r2SCAN gives Sc₃Te₂Se (C2/m) a computed band gap of 0.00 eV. r2SCAN predicts that Y₅Sn₄(201) (Cmce) has a work function of 3.73 eV. r2SCAN gives Tb₃Cu₂₀Sb₁₁ (F4̄3m) (remark: 4f levels left out) a computed band gap of 0.00 eV. G0W0 with spin-orbit coupling predicts that SrHf(BO₃)₂ (R3̄) has a computed band gap of 8.16 eV. r2SCAN+U gives the point defect Pᵢ in Ba₂Fe₆O₁₁ (Pnnm) a volume that one added P atom takes up of 17.8 Å³ and a change of the cell's net moment with one P atom added of 3 μB. a hybrid's calculation of manganese's light (HSE06 ΔSCF on r2SCAN+U's structure, scaled to measurement) predicts that triclinic CaGe₂O₅ has an energy of Mn²⁺'s emission of 2.033 eV. HSE06 with spin-orbit coupling where it matters, at 300 K predicts that Ba₂ZnN₂ (I4/mmm) has a density-of-states mass of the electrons in HSE06 of 1.22 mₑ. r2SCAN predicts that K₄SrU₃O₁₂ (Im3̄m) has a shear modulus of 49 GPa and a Young's modulus of 126 GPa. r2SCAN+U+rVV10 predicts that Ca₂TaMoO₆ (P2₁/m) has a net magnetic moment of 0.00 μB per atom. HSE06+D3 predicts that BiTeO₄ (Cc) has a formation energy of -1.15 eV per atom. r2SCAN gives SrTb₂Se₄(001) (Pnma) a surface energy of 0.58 J/m². r2SCAN predicts that UCu₅Al₇ (Imm2) has a largest atomic moment of 2.43 μB, a magnetisation of 0.00 T, a size of the spin polarisation at Fermi level of 0.00 % and a lead of parallel spins over the best other order of -16 meV per magnetic atom. r2SCAN predicts that Y₂ReAl₃ (R3̄m) has a formation energy of -0.46 eV per atom. r2SCAN+rVV10 gives HoFeI (R3̄m) (remark: 4f moments left out; the magnetic order is undecided) a net magnetic moment of 0.39 μB per atom. r2SCAN gives the (010) surface of Zr2AlGe (P21/m) an adsorption energy of whole H2 in r2SCAN of -0.40 eV. r2SCAN+rVV10 predicts that Th₅OsPt₄ (I4/m) has a net magnetic moment of 0.00 μB per atom. r2SCAN gives RuBe₇Ge₈As₁₆(12̄0) (P1) a surface energy of 0.84 J/m². HSE06 predicts that Ca3NF3 (Pm-3m) has a computed band gap of 3.41 eV. HSE06 predicts that pyrochlore Y2Ti2O7 (Fd-3m) has a net magnetic moment of 0.00 μB per atom. HSE06 with spin-orbit coupling where it matters, at 300 K gives Ag2BeGeSe4 (I-4) a density-of-states mass of the holes in HSE06 of 0.67 mₑ. r2SCAN gives Ag₂WO₄ (P1̄) a depth of the self-trapped hole's level of 0.61 eV and a hole self-trapping energy of 0.229 eV. the study of a defect (r2SCAN, against HSE06's band edges) predicts that the point defect Feᵢ in CdZn₃Se₄ (P4̄3m) has a defect's formation energy in mid-gap, under the growth that favours it of 2.02 eV and an interstitial's formation energy in mid-gap, from its element of 2.02 eV. r2SCAN gives Cs₂BaP₂O₆ (R3̄m) a volume of 19.2 Å³ per atom. HSE06+D3 predicts that Ag₃InAl₂Te₆ (I4̄) has a computed band gap of 1.84 eV.